compound & space group & case & functional & remark & computed band gap [eV] & experimental value \\
\hline
monoclinic Sc$_{2}$GeSiO$_{7}$ & Cm & under biaxial strain of -0.8% in the (001) plane & DFT-HSE06 & - & 6.60 & - \\
tetragonal Zn$_{3}$SSe$_{2}$ & I$\bar{4}$m2 & -1% uniaxial strain parallel to [001] & DFT-PBEsol & - & 1.46 & - \\
rhombohedral BaAl$_{2}$ZrO$_{6}$ & R32 & - & DFT-HSE06 & - & 4.50 & - \\
trigonal SnSi$_{7}$ & P3m1 & under biaxial strain of +1% in the (0001) plane & DFT-r2SCAN & doubtful: the gap is so narrow that the bands may be crossed or inverted & 0.08 & - \\
orthorhombic Ti$_{2}$NBr & Pmm2 & under biaxial strain of -0.75% in the (001) plane & rev-vdW-DF2 & - & 0.00 & - \\
tetragonal Sc$_{2}$InN$_{3}$ & I4/mmm & -2.25% uniaxial strain parallel to [001] & rSCAN & - & 0.97 & - \\
Cu2GaAlO4 & P-3m1 & +0.5% uniaxial strain along [11-20] & PBE0 & - & 3.61 & unstrained CuAl0.5Ga0.5O2 (alloy, R-3m): band gap 2.84 eV (optical absorption) \\
monoclinic AlB$_{5}$N$_{4}$P$_{2}$ & Cm & - & GFN1-xTB (tight binding) & doubtful: it relaxed to a cell whose proportions differ from the given one's by over 8% & 0.04 & - \\
trigonal Cd$_{2}$SSe & P3m1 & +3% uniaxial strain parallel to [0001] & revTPSS & - & 0.79 & - \\
tetragonal InPb$_{4}$Te$_{5}$ & I4/mmm & -1% uniaxial strain parallel to [100] & DFT-r2SCAN & - & 0.00 & - \\
rhombohedral In$_{3}$GaS$_{6}$ & R3 & +0.75% uniaxial strain parallel to [11$\bar{2}$0] & HSE06@PBE & - & 0.99 & - \\
cubic LiReO$_{4}$ & Fd$\bar{3}$m & - & PBEsol0 & - & 6.28 & - \\
rhombohedral BiSbS$_{3}$ & R3m & - & DFT (LDA) & - & 0.28 & - \\
hexagonal WN & P6$_{3}$mc & - & optB86b-vdW & - & 0.00 & - \\
Cs4Au6S5 & P31m & -1.5% uniaxial strain along [11-20], other dimensions held & DFT-PBEsol & - & 2.21 & - \\
cubic La$_{2}$O$_{3}$ & Ia$\bar{3}$ & - & DFT-r2SCAN & - & 3.92 & La2O3 (C-form, Ia-3): optical gap 5.6 eV (film, onset of strong absorption, UV absorption edge) \\
tetragonal SrNbO$_{3}$ & P4/mbm & +0.8% uniaxial strain parallel to [001] & DFT-r2SCAN & - & 0.00 & - \\
rhombohedral Na$_{2}$PtO$_{6}$ & R$\bar{3}$ & under 6 GPa & GLLB-SC & - & 2.35 & - \\
monoclinic HgMg$_{5}$Te$_{6}$ & Cm & - & HSE06@PBE & - & 2.37 & - \\
trigonal SnPtS$_{4}$ & P$\bar{3}$m1 & under biaxial strain of -1% in the (0001) plane & DFT-HSE06 & - & 1.43 & - \\
orthorhombic WMo$_{3}$Se$_{8}$ & Imm2 & - & r2SCAN+rVV10 & - & 0.85 & - \\
monoclinic HfSi$_{2}$N$_{4}$ & Cc & - & HSE06@PBE & - & 3.18 & - \\
trigonal ScLuO$_{3}$ & P3m1 & - & DFT-PBEsol & doubtful & 3.67 & - \\
orthorhombic MoO$_{3}$ & Cmcm & ε$_{biax}$ = -2.4% in the (010) plane, all other strains zero & rev-vdW-DF2 & doubtful: the gap is so narrow that the bands may be crossed or inverted & 0.05 & unstrained MoO3 (orthorhombic alpha-MoO3, Pnma): band gap 3.2 eV \\
rhombohedral Sc$_{2}$InAlO$_{6}$ & R3 & under biaxial strain of -1% in the (0001) plane & DFT (LDA) & - & 3.41 & - \\
hexagonal ScNbN$_{2}$Br$_{2}$ & P$\bar{6}$m2 & - & RPBE+SOC & - & 0.00 & - \\
monoclinic NaCrO$_{2}$ & C2/m & - & optB86b-vdW & - & 1.55 & - \\
CuAu-ordered GaAlN$_{2}$ & P$\bar{4}$m2 & - & RPBE & - & 2.74 & - \\
PtSn$_{2}$S$_{6}$ & - & nanosheet & DFT-HSE06 & - & 2.42 & - \\
In6Se7 & P21/m & at 3 GPa & DFT-PBEsol & - & 0.00 & In6Se7 (monoclinic, In6Te7 type, P21/m) at ambient pressure: band gap 0.34 eV (indirect) \\
trigonal NbWS$_{3}$Se & P3m1 & under biaxial strain of -2% in the (0001) plane & optB88-vdW & - & 0.00 & - \\
orthorhombic FeB$_{2}$ & Pnma & ε$_{biax}$ = +2% in the (010) plane, all other strains zero & DFT-r2SCAN & - & 0.56 & - \\